According to PBEsol, PbHgTe2 in P3m1 (remark: without LO-TO splitting) has a highest Γ-point phonon frequency of 134 cm-1.
According to PET-MAD-S 1.6+D3(BJ) (machine-learned potential), In4Te2SeS in P3m1 (remark: without LO-TO splitting) has a highest Γ-point phonon frequency of 245 cm-1.
According to PBE, YHF<sub>2</sub> in P4/mmm (remark: without LO-TO splitting) has a highest Γ-point phonon frequency of 1346 cm-1.
At the PBE level, AgZr<sub>3</sub> in Pm-3m (remark: without LO-TO splitting) shows a highest Γ-point phonon frequency of 188 cm-1.
According to MACE-MPA-0 (machine-learned potential), AlCdCaSi<sub>2</sub> in P3m1 (remark: without LO-TO splitting) has a highest Γ-point phonon frequency of 271 cm-1.
As measured, unstrained Si3N4 (beta, P63/m) has a highest zone-centre phonon of 1045 cm⁻¹ (ceramic, 300 K, micro-Raman). According to r2SCAN, beta-silicon nitride in P6<sub>3</sub>/m (uniaxially strained by -2% along [1-100]) (remark: without LO-TO splitting) has a highest Γ-point phonon frequency of 1079 cm-1.
According to r2SCAN, ScInN2 in R-3m (remark: without LO-TO splitting) has a highest Γ-point phonon frequency of 600 cm-1.
At the PBE level, PtRb<sub>2</sub>S<sub>2</sub> in Immm (uniaxially strained by -1.2% along [100]) (remark: without LO-TO splitting) shows a highest Γ-point phonon frequency of 334 cm-1.
According to SevenNet-l3i5 (machine-learned potential), full-Heusler Fe<sub>2</sub>MnSi (remark: without LO-TO splitting) has a highest Γ-point phonon frequency of 350 cm-1.
According to SevenNet-0 (machine-learned potential), Sn<sub>2</sub>CuAg in Pnnm (remark: doubtful: it relaxed to a cell whose proportions differ from the given one's by over 8%; without LO-TO splitting) has a highest Γ-point phonon frequency of 198 cm-1.
In experiments on CO2 (alpha-CO2 (cubic), Pa-3), the highest zone-centre phonon is 2344 cm⁻¹ (film, 65 K, infrared transmission spectroscopy). According to PBEsol, CO<sub>2</sub> (carbon dioxide) in P6<sub>2</sub>22 (remark: without LO-TO splitting) has a highest Γ-point phonon frequency of 1243 cm-1.
At the PET-OMat-S (machine-learned potential) level, half-Heusler NiHfSi (remark: without LO-TO splitting) shows a highest Γ-point phonon frequency of 306 cm-1.
According to PBE, ordered Hf<sub>0.5</sub>Zr<sub>0.5</sub>SiSe<sub>4</sub> in I-4m2 (remark: without LO-TO splitting) has a highest Γ-point phonon frequency of 447 cm-1.
According to Stillinger-Weber (force field), ordered Cd<sub>0.5</sub>Zn<sub>0.5</sub>Se in R3m (remark: without LO-TO splitting) has a highest Γ-point phonon frequency of 318 cm-1.
According to PET-MAD-S 1.6 (machine-learned potential), Ga5AlSb6 in C222 (remark: without LO-TO splitting) has a highest Γ-point phonon frequency of 313 cm-1.
According to r2SCAN, Na<sub>3</sub>As (sodium arsenide) in Fm-3m (uniaxially strained by -1.5% along [110]) (remark: without LO-TO splitting) has a highest Γ-point phonon frequency of 189 cm-1.
According to LDA, a free-standing 2D crystal of ZnCd<sub>2</sub>Cl<sub>6</sub> (remark: without LO-TO splitting) has a highest Γ-point phonon frequency of 256 cm-1.
According to SevenNet-0+D3(BJ) (machine-learned potential), ordered Ga<sub>0.75</sub>Al<sub>0.25</sub>As in P3m1 (+3.6% [0001] uniaxial strain, lateral dimensions fixed) (remark: without LO-TO splitting) has a highest Γ-point phonon frequency of 297 cm-1.
At the SevenNet-l3i5 (machine-learned potential) level, tetragonal Co4 Lu1 P2 in P4₂/mnm, tetragonal (remark: without LO-TO splitting) shows a highest Γ-point phonon frequency of 364 cm-1.
According to MACE-MPA-0 (machine-learned potential), ScNbO4 in P-4m2 (remark: without LO-TO splitting) has a highest Γ-point phonon frequency of 613 cm-1.
In experiments on unstrained SiSe2 (bulk chain structure of edge-sharing tetrahedra, Ibam), the highest zone-centre phonon is 515 cm⁻¹ (Raman). At the PBEsol level, SiSe2 in P3121 (+1% biaxial strain in the (0001) plane, other dimensions held) (remark: without LO-TO splitting) shows a highest Γ-point phonon frequency of 428 cm-1.
According to PBE+D3(BJ), ordered Sn<sub>0.5</sub>Ge<sub>0.5</sub>O<sub>2</sub> in Cmmm (+1% isotropic strain within the (001) plane) (remark: without LO-TO splitting) has a highest Γ-point phonon frequency of 758 cm-1.
Measurements on InN (F-43m) find a highest zone-centre phonon of 457 cm⁻¹ (film, Raman scattering). At the LDA level, InN (indium nitride) (uniaxially strained by +1.5% along [1-100]) (remark: without LO-TO splitting) shows a highest Γ-point phonon frequency of 576 cm-1.
According to r2SCAN, BaSi (barium monosilicide) in Cmcm (remark: without LO-TO splitting) has a highest Γ-point phonon frequency of 328 cm-1.
According to r2SCAN, Bi<sub>2</sub>Mg<sub>2</sub>Ca in P-3m1 (remark: without LO-TO splitting) has a highest Γ-point phonon frequency of 240 cm-1.
At the PBEsol level, Al<sub>2</sub>InSb<sub>3</sub> in P3m1 (uniaxially strained by +1.5% along [1-100]) (remark: without LO-TO splitting) shows a highest Γ-point phonon frequency of 312 cm-1.
At the SevenNet-l3i5+D3(BJ) (machine-learned potential) level, ordered InSe<sub>0.5</sub>S<sub>0.5</sub> in R3m (+1.12% [1-100]/[0001] shear strain) (remark: without LO-TO splitting) shows a highest Γ-point phonon frequency of 263 cm-1.
At the GFN1-xTB (tight binding) level, Ga<sub>2</sub>In<sub>5</sub>PAs<sub>6</sub> in R3m (remark: without LO-TO splitting) shows a highest Γ-point phonon frequency of 348 cm-1.
According to PBEsol, LaKNBr in R3m (+1.6% (11-20) biaxial strain, out-of-plane dimension fixed) (remark: without LO-TO splitting) has a highest Γ-point phonon frequency of 364 cm-1.
According to optB88-vdW, a free-standing 2D crystal of SbVC<sub>2</sub> (remark: without LO-TO splitting) has a highest Γ-point phonon frequency of 722 cm-1.
According to MACE-MPA-0 (machine-learned potential), rhombohedral Ag1 Co1 Mn2 Sb2 in R3m, rhombohedral (remark: without LO-TO splitting) has a highest Γ-point phonon frequency of 240 cm-1.
At the PBE level, Mg3ZnS4 in Pm-3m (remark: without LO-TO splitting) shows a highest Γ-point phonon frequency of 305 cm-1.